Relaxed structures from a DFT study of interstitial Li in PbZrO3 (Pbam)

They can include metastable forms and reference structures, such as a clean host or a free molecule. Learned potentials proposed many of the starting structures, and made any amorphous part.

A periodic cell (LiO48Pb16Zr16, charge -1), relaxed in r2SCAN with forces of up to 0.11 eV/Å left:
81
Lattice="-5.9157 0 8.2202 5.9157 0 8.2202 0 11.8259 0" pbc="T T T"
O -0.094 8.915 1.769
O 0.177 2.825 2.048
Zr 1.437 4.453 2.005
Zr -1.403 7.373 2.063
O -0.004 5.884 2.217
O -0.171 11.669 2.236
O -1.497 1.608 4.098
Pb 1.007 1.78 4.105
O 1.708 4.061 4.096
Pb -1.814 4.458 4.054
Pb 1.858 7.386 4.145
O -1.608 7.727 4.099
O 1.531 10.246 4.098
Pb -1.19 10.392 4.112
O 2.976 5.902 5.736
O -2.924 5.901 5.769
O 0.065 5.947 5.976
O -0.129 11.708 5.956
O 2.874 0.071 6.12
O 0.148 2.855 6.138
Zr -1.396 7.366 6.137
Zr -1.517 1.446 6.215
Zr 1.445 4.447 6.188
Zr 1.536 10.352 6.186
O -3.13 8.743 6.333
O -3.099 0.177 6.369
O -2.795 3.086 6.447
O 3.152 3.119 6.436
O 2.757 8.696 6.398
O -0.126 8.95 6.422
Pb -4.542 1.315 8.06
O -1.134 1.216 8.244
O 4.76 1.203 8.174
Pb -1.746 4.361 8.19
Pb 4.178 4.35 8.204
O -4.141 4.794 8.207
O 1.769 4.79 8.212
O -1.784 7.023 8.187
O 4.13 7.022 8.228
Pb -4.189 7.487 8.161
Pb -1.177 10.33 8.169
O -4.734 10.68 8.161
Pb 1.374 1.321 8.319
Pb 1.732 7.478 8.261
Pb 4.742 10.333 8.265
O 1.196 10.686 8.262
O 3.171 3.136 10.009
O -2.721 3.156 10.002
O -3.121 8.738 9.98
O -0.144 8.95 9.952
O 2.756 0.249 10.083
O 2.82 8.775 10.066
Zr 4.409 1.447 10.196
O 0.185 2.81 10.161
Zr -1.434 7.365 10.227
Zr -4.379 10.345 10.236
O -3.063 0.092 10.297
Zr -1.498 1.479 10.284
Zr 1.414 4.413 10.271
O -0.009 5.897 10.382
Zr 1.522 10.326 10.399
O 0.019 0.018 10.652
O -2.972 5.924 10.682
O 2.955 5.928 10.651
Pb 1.477 1.268 12.262
O -1.77 1.668 12.317
O 1.696 4.135 12.318
Pb -1.811 4.414 12.288
O -1.57 7.682 12.321
Pb -0.895 10.064 12.321
O 2.314 10.752 12.318
Li -2.942 11.73 12.315
Pb 1.787 7.288 12.35
O 0.048 0.045 14.002
Zr 1.52 10.336 14.24
Zr -1.495 1.482 14.345
O 0.052 5.947 14.251
Zr 1.424 4.403 14.36
Zr -1.415 7.359 14.416
O 0.134 2.859 14.509
O -0.164 8.968 14.693

A periodic cell (LiO48Pb16Zr16, atomic moments summing to 0.5 μB), relaxed in r2SCAN:
81
Lattice="-5.9157 0 8.2202 5.9157 0 8.2202 0 11.8259 0" pbc="T T T"
O 0.105 2.876 1.863
Zr -1.413 7.392 2.025
Zr 1.406 4.479 2.1
O -0.272 9.118 2.058
O 0.017 5.952 2.229
O 0.06 0.055 2.415
Pb 1.151 1.4 4.017
O -1.34 1.802 4.101
O 1.624 4.062 4.127
Pb -1.81 4.449 4.083
O -1.712 7.754 4.106
O 1.647 10.106 4.092
Pb -1.316 10.204 4.096
Pb 1.761 7.461 4.296
O -2.884 5.832 5.83
O 3.022 5.85 5.811
O 0.144 0.131 5.86
O 0.064 5.989 5.942
O -0.231 9.089 6.049
Zr -1.518 1.46 6.14
Zr 1.519 10.375 6.142
Zr 4.361 1.455 6.151
Zr 1.402 4.45 6.161
Zr -1.471 7.344 6.154
Zr -4.414 10.328 6.159
O 3.086 11.699 6.184
O -2.911 11.781 6.232
O 2.692 8.635 6.309
O -2.822 3.046 6.374
O 0.076 2.928 6.516
O 3.037 3 6.47
O -3.146 8.707 6.482
O -1.323 1.195 8.219
O 4.754 1.153 8.219
Pb 1.145 1.566 8.203
Pb -4.798 1.859 8.213
Pb -1.819 4.255 8.214
Pb 4.104 4.37 8.207
O -4.301 4.496 8.219
O 1.749 4.808 8.218
O 4.153 7.118 8.218
Pb -4.229 7.401 8.215
Pb 1.685 7.459 8.218
O -1.083 7.559 8.218
Pb -1.138 9.899 8.216
O 1.196 10.343 8.218
Pb 4.686 10.462 8.215
O -4.697 10.691 8.218
Li -2.932 11.82 8.219
O 0.09 2.914 9.927
O -3.139 8.715 9.949
O 3.063 3.026 9.984
O -2.805 3.059 10.073
O 2.703 8.648 10.126
O -2.921 11.791 10.207
Zr -1.516 1.459 10.294
Zr 4.36 1.454 10.283
Zr 1.399 4.449 10.268
Zr -1.473 7.348 10.282
Zr -4.415 10.325 10.277
Zr 1.518 10.373 10.293
O 3.068 11.716 10.258
O -0.224 9.081 10.388
O 0.042 5.969 10.495
O 0.128 0.117 10.594
O -2.897 5.842 10.6
O 3.003 5.868 10.634
Pb 1.761 7.461 12.148
O -1.343 1.806 12.337
O 1.621 4.063 12.308
Pb -1.806 4.448 12.316
O -1.711 7.752 12.332
O 1.647 10.108 12.345
Pb -1.312 10.21 12.34
Pb 1.152 1.395 12.403
O 0.068 0.064 14.023
O 0.044 5.974 14.215
Zr 1.41 4.478 14.332
Zr -1.411 7.389 14.409
O -0.279 9.127 14.385
O 0.085 2.894 14.587

A periodic cell (LiO48Pb16Zr16, charge +1), relaxed in r2SCAN with forces of up to 0.16 eV/Å left:
81
Lattice="-5.9157 0 8.2202 5.9157 0 8.2202 0 11.8259 0" pbc="T T T"
O -0.16 9.001 1.797
O 0.19 2.823 1.868
Zr 1.424 4.484 2.03
Zr -1.42 7.402 2.064
O 0.003 5.931 2.201
O -0.051 11.806 2.39
Pb 0.969 1.726 4.106
O -1.348 1.861 4.109
O 1.606 4.091 4.108
Pb -1.812 4.502 4.103
Pb 1.815 7.416 4.115
O -1.629 7.75 4.109
O 1.435 10.109 4.108
Pb -1.165 10.449 4.11
O 2.969 5.906 5.75
O -2.95 5.913 5.788
O -0.049 11.806 5.828
O -2.969 0.014 5.93
O 2.956 0.006 6.009
O 0.012 5.939 6.015
Zr -1.56 1.469 6.176
Zr 4.403 1.489 6.192
Zr 1.424 4.483 6.186
Zr -1.42 7.401 6.154
Zr -4.364 10.372 6.178
Zr 1.52 10.361 6.175
O 0.185 2.827 6.35
O -2.802 3.08 6.44
O 3.134 3.101 6.422
O 2.763 8.724 6.389
O -3.129 8.751 6.421
O -0.164 9.003 6.418
O -1.198 1.135 8.202
O 4.717 1.135 8.237
Pb -4.705 1.537 8.232
Pb 1.208 1.536 8.201
Pb -1.755 4.386 8.202
Pb 4.16 4.385 8.232
O -4.143 4.8 8.215
O 1.773 4.799 8.222
O -1.779 7.053 8.22
O 4.136 7.052 8.218
Pb -4.169 7.457 8.212
Pb 1.747 7.458 8.229
Pb -1.207 10.298 8.23
Pb 4.707 10.298 8.209
O -4.723 10.694 8.208
O 1.194 10.693 8.228
O 0.152 2.84 10.034
O -2.776 3.107 10.017
O 3.119 3.086 10.001
O -3.146 8.731 10.044
O 2.793 8.756 10.013
O -0.194 9.018 10.09
Zr -1.513 1.489 10.244
Zr 4.357 1.469 10.262
Zr 1.418 4.44 10.289
Zr -1.427 7.354 10.255
Zr -4.397 10.36 10.263
Zr 1.552 10.37 10.258
O -2.966 0.012 10.427
O 0.001 5.913 10.426
O 2.943 0.018 10.507
O 0.046 0.037 10.603
O 2.96 5.92 10.648
O -2.952 5.911 10.688
Li -2.862 0.124 12.329
Pb 1.19 1.356 12.329
O -1.533 1.651 12.328
O 1.645 4.087 12.329
Pb -1.829 4.446 12.323
Pb 1.808 7.344 12.333
O -1.602 7.748 12.329
O 1.335 9.989 12.328
Pb -0.985 10.089 12.332
O 0.047 0.037 14.052
O 0.009 5.921 14.23
Zr 1.419 4.439 14.368
Zr -1.426 7.351 14.404
O 0.148 2.843 14.625
O -0.198 9.021 14.566

A periodic cell (LiO48Pb16Zr16, charge +1), relaxed in r2SCAN with forces of up to 0.17 eV/Å left:
81
Lattice="-5.9157 0 8.2202 5.9157 0 8.2202 0 11.8259 0" pbc="T T T"
O 0.158 2.852 1.853
O -0.269 9.076 1.879
Zr -1.46 1.453 2.055
Zr 1.408 4.426 2.057
Zr -1.422 7.359 2.05
O 0.073 5.977 2.2
O 0.111 0.079 2.361
Pb 1.809 7.37 4.025
Pb -1.145 10.305 4.015
O -1.398 1.773 4.14
O 1.638 4.119 4.119
Pb -1.796 4.388 4.067
O -1.609 7.766 4.102
O 1.299 9.964 4.101
Pb 1.15 1.493 4.562
O -2.931 5.874 5.761
O 2.983 5.892 5.806
O -0.041 11.782 5.848
O 2.83 0.046 5.997
Zr 4.32 1.422 6.129
O -0.001 5.906 6.052
Zr -1.433 7.354 6.143
Zr -4.401 10.252 6.135
O -3.031 11.822 6.143
Zr -1.586 1.417 6.171
Zr 1.418 4.485 6.169
Zr 1.502 10.274 6.155
O 0.223 2.764 6.34
O 3.124 3.073 6.336
O -3.144 8.693 6.381
O 2.78 8.719 6.4
O -0.19 8.977 6.416
O -2.842 3.022 6.465
Pb -4.729 1.355 7.698
O -1.146 1.143 8.213
O 4.651 1.189 8.183
Pb -1.811 4.326 8.244
Pb 4.195 4.273 8.202
O 1.805 4.75 8.217
O -4.136 4.815 8.214
O -1.79 7.052 8.217
O 4.164 7.073 8.217
Pb -4.165 7.406 8.23
Pb 1.757 7.409 8.212
Pb -1.214 10.286 8.196
Pb 4.687 10.29 8.211
O -4.753 10.532 8.206
O 1.181 10.64 8.215
Pb 1.216 1.479 8.275
O -2.893 2.941 10.029
O 3.152 3.07 10.05
O 0.156 2.847 10.054
O -3.184 8.672 10.105
O 2.733 8.677 10.053
O -0.254 9.049 10.112
Li -4.327 1.488 10.233
O -2.984 0.017 10.329
Zr -1.497 1.432 10.262
Zr 1.446 4.428 10.264
Zr -1.408 7.322 10.251
Zr -4.389 10.344 10.261
Zr 1.569 10.354 10.253
O 0.102 5.97 10.413
O 3.047 11.745 10.381
O 0.064 0.027 10.569
O -2.883 5.833 10.621
O 3.008 5.88 10.66
Pb -1.139 10.181 12.211
Pb 1.14 1.462 12.268
O -1.315 1.766 12.314
O 1.664 4.052 12.32
Pb 1.81 7.325 12.271
O -1.629 7.748 12.312
O 1.297 10.02 12.312
Pb -1.82 4.413 12.382
O 0.089 0.108 14.174
O 0.035 5.946 14.207
Zr 1.429 4.473 14.364
Zr -1.43 7.358 14.378
O 0.117 2.888 14.536
O -0.237 9.037 14.535

A periodic cell (LiO48Pb16Zr16, atomic moments summing to 0.5 μB), relaxed in r2SCAN with forces of up to 0.15 eV/Å left:
81
Lattice="-5.9157 0 8.2202 5.9157 0 8.2202 0 11.8259 0" pbc="T T T"
O 0.12 2.925 1.715
O -0.202 9.039 1.946
Zr -1.423 7.391 2.026
Zr -1.468 1.501 2.107
Zr 1.425 4.472 2.059
O 0.013 5.945 2.198
O 0.096 0.081 2.39
Pb 1.214 1.501 4.116
O -1.958 1.598 4.115
O 1.667 4.121 4.107
Pb -1.825 4.469 4.097
Pb 1.822 7.402 4.111
O -1.625 7.768 4.111
O 1.385 10.002 4.112
Pb -0.964 10.105 4.097
O -2.925 5.907 5.743
O 0.105 0.098 5.833
O 2.998 5.901 5.79
O 0.026 5.963 6.023
Zr -1.486 1.499 6.122
O -2.884 11.76 6.113
Zr 4.361 1.472 6.173
Zr 1.425 4.475 6.157
Zr -1.425 7.39 6.188
Zr -4.389 10.371 6.203
Zr 1.548 10.388 6.178
O 3.105 11.691 6.201
O -0.21 9.05 6.293
O -3.184 8.7 6.397
O 2.74 8.71 6.403
O 0.119 2.918 6.459
O -2.791 3.1 6.46
O 3.081 3.051 6.468
O -1.175 1.149 8.215
O 4.737 1.144 8.225
Pb -4.703 1.547 8.197
Pb 1.209 1.546 8.215
Pb -1.742 4.363 8.22
Pb 4.181 4.362 8.223
O -4.135 4.847 8.219
O 1.774 4.839 8.219
O -1.776 7.083 8.222
O 4.143 7.088 8.216
Pb -4.173 7.46 8.245
Pb 1.738 7.464 8.209
Pb -1.259 10.409 8.248
Pb 4.64 10.432 8.185
O -4.767 10.654 8.234
O 1.155 10.665 8.206
O -2.823 3.064 9.984
O 3.145 3.114 9.997
O -3.158 8.725 10.032
O 2.739 8.703 10.048
O 0.174 2.865 10.078
O -0.186 9.047 10.113
Zr 1.436 4.498 10.246
Zr 1.529 10.377 10.242
Zr -1.55 1.469 10.259
Zr -1.415 7.421 10.284
Zr -4.368 10.388 10.26
O -2.844 11.727 10.26
O 3.035 11.764 10.332
O 0.03 5.967 10.434
O 0.007 0.026 10.587
O -2.925 5.91 10.639
O 2.987 5.913 10.702
O -1.368 1.83 12.329
Pb 1.016 1.76 12.323
O 1.625 4.107 12.331
Pb -1.813 4.524 12.316
Pb 1.834 7.431 12.321
O -1.664 7.763 12.33
O 1.532 10.216 12.332
Li 2.932 11.792 12.336
Pb -1.126 10.45 12.35
O 0.016 0.035 14.073
O 0.037 5.977 14.23
Zr 1.435 4.501 14.408
Zr -1.418 7.417 14.38
O -0.202 9.061 14.517
O 0.161 2.873 14.589

A periodic cell (LiO96Pb32Zr32, charge +1), relaxed in r2SCAN:
161
Lattice="0 11.8259 -8.2202 0 -11.8259 -8.2202 -11.8314 0 -8.2202" pbc="T T T"
O -8.852 -0.011 -22.429
O -11.818 -0.001 -22.234
O -10.207 4.07 -20.56
O -10.512 -1.85 -20.543
Pb -10.669 1.45 -20.525
O -5.933 0.004 -18.867
O -8.899 0.013 -18.673
Zr -10.414 -7.38 -18.494
Zr -10.299 -1.475 -18.485
O -2.96 0.001 -18.465
Zr -7.48 1.466 -18.522
Zr -10.416 4.437 -18.505
O -11.644 2.806 -18.255
O -5.777 2.876 -18.253
O -8.703 3.093 -18.262
O -11.657 -9.01 -18.214
O -9.056 -3.086 -18.236
O -6.098 -2.812 -18.215
Pb -10.643 -10.313 -16.441
Pb -7.668 -7.429 -16.441
O -10.052 -7.041 -16.441
O -7.698 -4.783 -16.44
Pb -10.083 -4.394 -16.44
Pb -7.109 -1.51 -16.44
O -10.656 -1.128 -16.44
O -4.63 -1.144 -16.44
Li -2.961 0 -16.437
O -1.288 1.145 -16.441
O -7.133 1.192 -16.441
Pb -10.611 1.534 -16.441
Pb -4.858 1.758 -16.442
Pb -7.677 4.391 -16.441
O -10.064 4.773 -16.441
O -7.688 7.055 -16.44
Pb -10.074 7.438 -16.44
O -11.655 -9.011 -14.667
O -6.095 -2.813 -14.667
O -8.695 -8.738 -14.645
O -9.053 -3.083 -14.646
O -3.156 -3.11 -14.581
O -11.641 2.804 -14.626
O -5.774 2.874 -14.628
O -8.701 3.094 -14.618
O -2.763 3.113 -14.583
O -9.048 8.735 -14.619
Zr -7.452 -10.348 -14.395
Zr -10.413 -7.38 -14.387
Zr -4.499 -7.376 -14.39
Zr -7.338 -4.443 -14.387
Zr -10.298 -1.475 -14.395
Zr -4.397 -1.481 -14.363
O -2.958 0 -14.418
Zr -7.479 1.467 -14.36
Zr -1.522 1.483 -14.364
Zr -10.416 4.436 -14.376
Zr -4.485 4.48 -14.358
Zr -7.335 7.392 -14.376
Zr -10.27 10.362 -14.359
O -5.913 -5.906 -14.235
O -8.897 0.013 -14.209
O -5.904 5.938 -14.209
O -8.876 -5.911 -14.011
O -2.955 -5.926 -13.997
O -5.932 0.003 -14.014
O -8.876 5.914 -14.013
O -2.964 5.928 -13.996
Pb -10.669 1.45 -12.355
Pb -7.083 10.378 -12.355
Pb -4.782 -10.348 -12.345
O -7.239 -9.974 -12.337
O -4.299 -7.755 -12.341
Pb -7.717 -7.362 -12.323
Pb -1.8 -7.397 -12.328
Pb -10.035 -4.461 -12.322
Pb -4.12 -4.425 -12.334
O -7.544 -4.067 -12.34
O -1.62 -4.068 -12.32
O -10.512 -1.85 -12.337
O -4.582 -1.817 -12.323
Pb -1.137 -1.475 -12.314
Pb -7.083 -1.447 -12.305
Pb -4.783 1.479 -12.315
O -1.339 1.819 -12.324
O -7.239 1.852 -12.324
O -10.207 4.07 -12.321
O -4.299 4.071 -12.32
Pb -1.8 4.429 -12.334
Pb -7.717 4.463 -12.338
Pb -10.035 7.364 -12.337
Pb -4.12 7.402 -12.325
O -7.544 7.758 -12.321
O -4.582 10.009 -12.337
O -2.963 -5.898 -10.664
O -5.915 0.011 -10.661
O -0.005 -0.007 -10.661
O -8.875 5.913 -10.65
O -2.954 5.899 -10.664
O -8.875 -5.912 -10.648
O -11.819 -0.001 -10.647
O -5.903 -5.886 -10.453
O -8.853 -0.011 -10.451
O -0.015 5.891 -10.452
O -0.005 -5.916 -10.426
O -2.96 0.001 -10.417
O -5.913 5.921 -10.425
Zr -1.524 -10.343 -10.297
Zr -4.486 -7.345 -10.303
Zr -7.335 -4.434 -10.284
Zr -1.421 -4.448 -10.271
Zr -10.271 -1.464 -10.301
Zr -4.38 -1.461 -10.268
Zr -7.453 1.477 -10.265
Zr -1.541 1.464 -10.268
Zr -4.5 4.45 -10.271
Zr -1.434 7.349 -10.302
Zr -7.339 7.382 -10.273
Zr -4.397 10.345 -10.297
O -2.765 -8.714 -10.078
O -3.158 8.714 -10.08
O -9.051 -3.093 -10.043
O -3.154 -3.092 -10.02
O -6.111 -2.801 -10.035
O -0.199 -2.809 -10.032
O -5.724 2.813 -10.032
O -8.699 3.086 -10.015
O -2.77 3.093 -10.018
O -0.146 8.955 -10.034
Pb -1.756 -7.466 -8.221
O -4.16 -7.108 -8.221
O -1.788 -4.788 -8.22
Pb -4.175 -4.375 -8.219
Pb -7.14 -1.532 -8.219
Pb -1.229 -1.523 -8.219
O -10.618 -1.19 -8.22
O -4.748 -1.127 -8.22
O -7.095 1.131 -8.22
O -1.172 1.13 -8.22
Pb -4.691 1.526 -8.221
Pb -1.745 4.377 -8.221
O -4.131 4.792 -8.22
O -1.76 7.112 -8.22
Pb -4.164 7.468 -8.219
Pb -1.06 10.07 -8.219
O -3.15 -3.091 -6.421
O -6.108 -2.803 -6.405
O -0.195 -2.811 -6.409
O -5.722 2.812 -6.409
O -2.767 3.095 -6.421
O -0.144 8.954 -6.407
Zr -1.42 -4.448 -6.169
Zr -4.379 -1.461 -6.173
Zr -1.54 1.464 -6.173
Zr -1.434 7.349 -6.138
O -0.005 -5.917 -6.015
O -2.959 0.001 -6.023
O -0.016 5.89 -5.987
O -5.914 0.011 -5.779
O -0.004 -0.008 -5.78
O -1.621 -4.068 -4.12
Pb -1.137 -1.475 -4.126
O -1.338 1.819 -4.117

A periodic cell (LiO96Pb32Zr32, charge -1), relaxed in r2SCAN:
161
Lattice="0 11.8259 -8.2202 0 -11.8259 -8.2202 -11.8314 0 -8.2202" pbc="T T T"
Zr -10.308 -1.493 -22.494
O -11.786 0.042 -22.265
O -9.559 -1.035 -20.552
Pb -10.469 1.252 -20.576
O -10.163 4.114 -20.55
O -5.989 -0.049 -18.863
O -11.775 0.048 -18.843
O -11.818 -5.914 -18.63
Zr -10.309 -1.483 -18.605
Zr -10.423 -7.431 -18.473
Zr -7.461 1.467 -18.476
Zr -10.428 4.419 -18.512
O -9.071 -3.092 -18.314
O -8.945 0.111 -18.263
O -11.694 2.841 -18.288
O -5.705 2.773 -18.341
O -6.084 -2.851 -18.213
O -8.684 3.12 -18.242
Pb -10.091 -4.382 -16.454
O -10.685 -1.158 -16.454
O -4.745 -1.077 -16.451
Pb -10.56 1.355 -16.541
O -10.061 4.789 -16.452
Pb -7.684 -7.423 -16.429
O -10.064 -7.039 -16.429
O -7.713 -4.78 -16.444
Pb -7.137 -1.485 -16.441
O -1.211 1.14 -16.441
O -7.028 1.215 -16.419
Pb -4.657 1.481 -16.422
Pb -7.694 4.411 -16.449
O -7.708 7.044 -16.439
Pb -10.095 7.446 -16.441
O -10.679 10.674 -16.424
Pb -10.544 -10.489 -16.321
O -3.153 -3.101 -14.667
O -6.06 -2.871 -14.665
O -11.678 -9 -14.572
O -8.67 -8.69 -14.623
O -9.045 -3.071 -14.645
O -8.679 3.11 -14.646
O -2.742 3.13 -14.631
O -9.05 8.752 -14.585
O -11.654 2.798 -14.544
O -5.692 2.778 -14.498
Zr -7.448 -10.361 -14.404
Zr -10.431 -7.406 -14.373
Zr -4.505 -7.405 -14.38
Zr -7.34 -4.448 -14.374
Zr -10.32 -1.485 -14.39
Zr -4.408 -1.48 -14.412
Zr -7.483 1.456 -14.405
Zr -1.52 1.467 -14.385
Zr -10.42 4.403 -14.408
Zr -4.497 4.458 -14.414
Zr -7.349 7.379 -14.381
O -8.96 0.051 -14.301
O -3.062 0.073 -14.274
O -5.935 -5.939 -14.229
O -5.922 5.904 -14.238
O -6.041 -0.091 -14.081
O -8.889 -5.896 -14.006
O -2.991 -5.904 -13.99
O -8.882 5.907 -14.019
O -2.984 5.907 -13.966
Pb -1.826 4.387 -12.351
Pb -4.765 -10.377 -12.291
O -7.408 -10.093 -12.33
O -4.253 -7.784 -12.332
Pb -7.746 -7.405 -12.349
Pb -1.801 -7.441 -12.332
Pb -10.036 -4.486 -12.329
Pb -4.08 -4.461 -12.326
O -1.583 -4.16 -12.33
O -7.537 -4.071 -12.33
O -10.517 -1.832 -12.33
Pb -0.886 -1.825 -12.329
O -4.529 -1.681 -12.328
Pb -7.077 -1.384 -12.326
Li -2.894 -0.11 -12.33
Pb -10.726 1.493 -12.347
Pb -4.902 1.724 -12.332
O -1.642 1.666 -12.331
O -7.303 1.783 -12.331
O -10.179 4.086 -12.332
O -4.277 4.062 -12.332
Pb -7.751 4.48 -12.326
Pb -10.095 7.286 -12.307
Pb -4.135 7.371 -12.345
O -7.537 7.707 -12.331
O -4.452 9.995 -12.333
Pb -7.175 10.34 -12.325
O -8.885 -5.898 -10.654
O -2.983 -5.914 -10.669
O -2.982 5.907 -10.694
O -6.04 -0.089 -10.576
O -8.882 5.907 -10.645
O -5.924 -5.932 -10.434
O -8.96 0.047 -10.36
O -3.056 0.067 -10.383
O -5.925 5.899 -10.423
O -0.007 5.909 -10.44
Zr -1.536 -10.37 -10.26
Zr -4.505 -7.402 -10.285
Zr -7.341 -4.454 -10.288
Zr -10.324 -1.484 -10.273
Zr -7.487 1.455 -10.257
Zr -1.515 1.471 -10.283
Zr -4.489 4.457 -10.251
Zr -7.341 7.377 -10.282
Zr -1.439 7.363 -10.289
Zr -4.395 10.35 -10.299
Zr -1.443 -4.494 -10.228
Zr -4.406 -1.478 -10.247
O -5.696 2.778 -10.162
O -11.673 2.814 -10.125
O -2.759 -8.715 -10.038
O -9.046 -3.072 -10.016
O -3.163 -3.11 -9.996
O -6.064 -2.868 -9.989
O -0.2 -2.857 -9.969
O -8.684 3.11 -10.02
O -2.758 3.112 -10.016
O -3.142 8.742 -9.982
O -0.186 8.966 -10.013
Pb -1.723 -7.492 -8.221
O -4.161 -7.09 -8.228
O -1.797 -4.839 -8.201
Pb -4.224 -4.37 -8.214
Pb -7.138 -1.503 -8.233
Pb -1.217 -1.543 -8.222
O -4.743 -1.084 -8.211
O -1.2 1.121 -8.221
O -7.041 1.215 -8.244
Pb -4.661 1.482 -8.25
Pb -1.721 4.34 -8.236
O -4.16 4.747 -8.215
O -1.8 6.983 -8.238
Pb -4.212 7.453 -8.22
Pb -1.213 10.266 -8.218
O -6.074 -2.86 -6.458
O -0.188 8.959 -6.484
O -3.151 -3.094 -6.45
O -0.194 -2.851 -6.411
O -8.98 0.153 -6.385
O -2.757 3.111 -6.41
O -5.719 2.79 -6.347
Zr -1.439 -4.461 -6.157
Zr -1.542 1.458 -6.182
Zr -1.442 7.328 -6.209
Zr -4.399 -1.472 -6.145
O -0.018 -5.926 -5.992
O -3.025 0.041 -6.027
O -0.004 5.892 -6.038
O -5.99 -0.052 -5.805
O -0.059 -0.043 -5.792
O -1.66 -4.068 -4.111
Pb -1.191 -1.451 -4.124
O -1.388 1.798 -4.114
O -0.065 -0.045 -2.426
O -3.049 0.066 -2.207

A periodic cell (LiO96Pb32Zr32, atomic moments summing to 0.5 μB), relaxed in r2SCAN:
161
Lattice="0 11.8259 -8.2202 0 -11.8259 -8.2202 -11.8314 0 -8.2202" pbc="T T T"
O -8.784 -0.081 -22.472
O -11.709 0.101 -22.3
O -10.204 4.06 -20.553
O -10.46 -1.774 -20.524
Pb -10.642 1.402 -20.53
O -5.859 0.054 -18.877
O -11.726 0.093 -18.812
O -11.808 -5.897 -18.651
O -11.766 5.968 -18.702
O -8.797 -0.071 -18.624
Zr -10.395 -7.377 -18.502
Zr -10.292 -1.476 -18.475
Zr -7.465 1.464 -18.521
Zr -10.418 4.439 -18.502
O -6.17 -2.725 -18.343
O -9.074 -3.119 -18.24
O -11.705 2.892 -18.177
O -5.801 2.9 -18.221
O -8.738 3.047 -18.215
O -11.698 -8.934 -18.146
Pb -10.666 -10.275 -16.444
Pb -7.683 -7.448 -16.441
O -10.041 -6.999 -16.439
O -7.728 -4.783 -16.439
Pb -10.089 -4.398 -16.439
Pb -7.138 -1.476 -16.439
O -10.675 -1.199 -16.439
O -4.647 -1.122 -16.439
Li -2.905 -0.016 -16.438
O -7.099 1.139 -16.439
O -1.336 1.205 -16.439
Pb -10.638 1.542 -16.441
Pb -4.844 1.742 -16.441
Pb -7.698 4.376 -16.441
O -10.067 4.822 -16.439
O -7.63 7.117 -16.439
Pb -10.126 7.418 -16.44
O -10.607 10.378 -16.439
O -11.693 -8.939 -14.729
O -8.741 -8.802 -14.695
O -11.699 2.887 -14.697
O -5.796 2.896 -14.653
O -8.732 3.052 -14.66
O -9.071 -3.116 -14.639
O -3.165 -3.143 -14.625
O -2.758 3.104 -14.558
O -6.168 -2.726 -14.537
O -9.105 8.652 -14.513
Zr -7.448 -10.364 -14.386
Zr -10.396 -7.377 -14.377
Zr -4.506 -7.396 -14.368
Zr -7.33 -4.441 -14.395
Zr -10.291 -1.476 -14.403
Zr -4.39 -1.5 -14.377
O -2.914 -0.038 -14.417
Zr -7.465 1.464 -14.359
Zr -1.506 1.461 -14.357
Zr -10.419 4.439 -14.377
Zr -4.481 4.478 -14.37
Zr -7.324 7.394 -14.388
Zr -10.267 10.353 -14.361
O -0.235 -2.735 -14.341
O -8.799 -0.067 -14.254
O -11.811 -5.899 -14.226
O -5.871 -5.877 -14.238
O -5.886 5.947 -14.183
O -11.772 5.963 -14.176
O -11.729 0.089 -14.066
O -8.816 -5.958 -14.009
O -2.902 -5.965 -14.03
O -5.86 0.053 -14
O -8.82 5.867 -14
O -2.947 5.92 -14.011
Pb -4.765 -10.393 -12.351
O -10.46 -1.773 -12.353
Pb -1.139 -1.623 -12.36
Pb -7.092 -1.507 -12.353
Pb -10.643 1.402 -12.354
Pb -1.8 4.411 -12.361
Pb -7.697 4.496 -12.356
Pb -10.015 7.409 -12.387
Pb -4.116 7.41 -12.351
O -7.255 -9.997 -12.332
O -4.28 -7.753 -12.328
Pb -1.799 -7.414 -12.305
Pb -7.697 -7.33 -12.309
Pb -10.016 -4.418 -12.269
Pb -4.116 -4.416 -12.301
O -7.536 -4.089 -12.346
O -1.661 -4.061 -12.318
O -4.501 -1.818 -12.327
Pb -4.766 1.433 -12.311
O -7.256 1.829 -12.326
O -1.284 1.827 -12.318
O -10.204 4.059 -12.325
O -4.28 4.075 -12.329
O -7.538 7.737 -12.312
O -4.499 10.007 -12.33
Pb -7.093 10.32 -12.301
O -8.817 -5.96 -10.657
O -5.862 0.032 -10.668
O -2.944 -5.908 -10.647
O -11.705 0.104 -10.574
O -8.814 5.865 -10.648
O -2.9 5.859 -10.623
O -5.88 -5.874 -10.473
O -8.78 -0.085 -10.405
O -2.925 -0.021 -10.365
O -5.867 5.953 -10.421
Zr -4.48 -7.35 -10.289
Zr -1.409 -4.459 -10.264
Zr -7.324 -4.432 -10.27
Zr -10.267 -1.472 -10.297
Zr -4.375 -1.457 -10.272
Zr -1.52 1.445 -10.272
Zr -7.448 1.463 -10.272
Zr -4.507 4.429 -10.29
Zr -1.44 7.335 -10.278
Zr -7.33 7.383 -10.263
Zr -4.39 10.326 -10.281
O -2.913 11.786 -10.24
O -2.763 -8.726 -10.096
O -9.107 -3.176 -10.145
O -6.126 -2.779 -10.095
O -0.234 -2.77 -10.118
O -5.758 2.821 -10.053
O -3.175 -3.121 -10.026
O -8.75 3.016 -9.957
O -2.785 3.057 -10.005
O -3.168 8.68 -10.033
Pb -1.717 -7.534 -8.221
O -4.158 -7.115 -8.219
O -1.755 -4.744 -8.219
Pb -4.152 -4.371 -8.219
Pb -7.134 -1.495 -8.22
Pb -1.248 -1.507 -8.218
O -4.762 -1.169 -8.219
O -7.066 1.091 -8.218
O -1.182 1.087 -8.219
Pb -4.686 1.563 -8.221
Pb -1.807 4.332 -8.221
O -4.237 4.634 -8.218
Pb -4.216 7.344 -8.218
O -1.083 7.563 -8.219
Pb -1.094 9.921 -8.219
O -3.171 -3.117 -6.415
O -5.751 2.815 -6.382
O -2.78 3.061 -6.43
O -6.123 -2.782 -6.343
O -0.232 -2.772 -6.319
Zr -1.411 -4.459 -6.174
Zr -4.376 -1.459 -6.165
Zr -1.52 1.444 -6.166
Zr -1.442 7.335 -6.161
O -2.928 -0.019 -6.073
O -5.864 0.03 -5.769
O -1.662 -4.061 -4.12
Pb -1.139 -1.623 -4.08
O -1.284 1.825 -4.12
O -0.235 -2.734 -2.096
Zr -1.507 1.461 -2.082
